Simulation summary

LaGdO<sub>2</sub> [R-3m, #166]
functional: DFT (r2SCAN)
bulk modulus: 123 GPa

Y<sub>7</sub>Ni<sub>4</sub>SbF<sub>32</sub> [Cm, #8]
functional: r2SCAN+U
bandgap calculated with spin–orbit coupling (SOC): 5.00 eV

(10-11) LaAl<sub>2</sub>Si<sub>2</sub> surface [P-3m1, #164]
functional: RPBE
RPBE adsorption energy of Cl: -1.716 eV

V<sub>2</sub>WO<sub>6</sub> [P4<sub>2</sub>/mnm, #136]
functional: r2SCAN+U
mass per unit volume: 6.61 g/cc
energy relative to competing phases: -35 meV/atom
measured: density 6.64 g/cm³ (trirutile, powder, X-ray density)

wurtz-stannite Li<sub>2</sub>CdSnS<sub>4</sub>
functional: r2SCAN+rVV10
net spin moment: 0.00 μB/atom

ZrSi<sub>2</sub>O<sub>6</sub> [C2/c, #15]
functional: DFT (r2SCAN)
mass per unit volume: 3.50 g/cc
energy relative to competing phases: 58 meV/atom
cohesion energy: 6.77 eV per atom

Ba<sub>2</sub>BiNbO<sub>6</sub> [R-3, #148]
functional: hybrid DFT (HSE06)
calculated energy band gap: 3.11 eV
measured: Ba2BiNbO6 (double perovskite, R-3): band gap 2.8 eV (film, 300 K, UV-vis-NIR absorption)

orthorhombic Sb<sub>2</sub>S<sub>3</sub>
functional: r2SCAN+rVV10
formation energy per atom: -0.29 eV per atom
measured: formation enthalpy -36 kcal/mol (298 K)

MgTi<sub>11</sub>B<sub>24</sub> [R-3m, #166]
functional: DFT (r2SCAN)
formation energy per atom: -1.02 eV per atom

ordered AgIn<sub>0.5</sub>Al<sub>0.5</sub>Se<sub>2</sub> [I-4, #82]
functional: HSE06+D3
cell volume per atom: 25.2 Å³/atom

Be15CrO16 [Cm]
functional: DFT (r2SCAN)
bulk modulus: 213 GPa

Be2Si2AsP3 [C2], Ga on Si's site
functional: the study of a defect (r2SCAN, against HSE06's band edges)
ΔE<sub>f</sub> of the defect at midgap under optimal growth conditions for its formation: 0.43 eV
mid-gap defect formation energy minimised over sites and allowed chemical potentials: 0.43 eV

U<sub>2</sub>O<sub>5</sub> [C2/c, #15]
functional: DFT (r2SCAN)
formation energy per atom: -3.52 eV per atom

Sr4Zn3Ga [Pmm2]
functional: DFT (r2SCAN)
mass per unit volume: 4.10 g/cc
energy relative to competing phases: 14 meV/atom
cohesion energy: 2.07 eV per atom
N(E<sub>F</sub>): 0.70 per eV per atom

Ca<sub>2</sub>NbO<sub>4</sub> [Pbam, #55]
functional: hybrid DFT (HSE06)
bandgap calculated with spin–orbit coupling (SOC): 1.93 eV

Sr<sub>3</sub>Ta<sub>6</sub>Si<sub>4</sub>O<sub>26</sub> [P-62m, #189]
functional: hybrid DFT (HSE06)
calculated minimum direct band gap: 4.70 eV
bandgap calculated with spin–orbit coupling (SOC): 4.67 eV
mass per unit volume: 5.87 g/cc
energy relative to competing phases: 4 meV/atom

alpha-BaAlF<sub>5</sub>
functional: DFT (r2SCAN)
depth of the in-gap state of the self-trapped hole: 4.56 eV
hole self-trapping energy: 1.844 eV

VNiGa [P4mm, #99]
functional: DFT (r2SCAN)
net spin moment: 0.00 μB/atom

La2Au3Sb [Pmm2]
functional: r2SCAN+rVV10, at 300 K with vibrations
V(300 K) from r2SCAN with phonon contributions: 25.59 Å³/atom

Dy3Cu6Sn5 [Immm]
functional: r2SCAN+rVV10
bulk modulus: 100 GPa

AgGaTeS [Cc, #9], Ti<sub>Ga</sub> center
functional: r2SCAN+rVV10, against HSE06's band edges
position of the defect's donor level below E<sub>CBM</sub>: 0.92 eV
deepest defect energy level (above the VBM or below the CBM, whichever is closer): 0.71 eV
defect luminescence band maximum: 0.77 eV
classical energy barrier to non-radiative capture at the defect: 1.00 eV

(211) Eu<sub>3</sub>PbO surface [Pm-3m, #221]
functional: DFT (r2SCAN)
E<sub>surf</sub>: 0.85 J m⁻²

NaMnAs [P4/nmm, #129]
functional: DFT (r2SCAN)
net spin moment: 0.00 μB/atom

Pb<sub>6</sub>GeO<sub>8</sub> [F-43m, #216]
functional: HSE06 with spin-orbit coupling where it matters, at 300 K
conduction-band DOS effective mass from HSE06: 1.33 m₀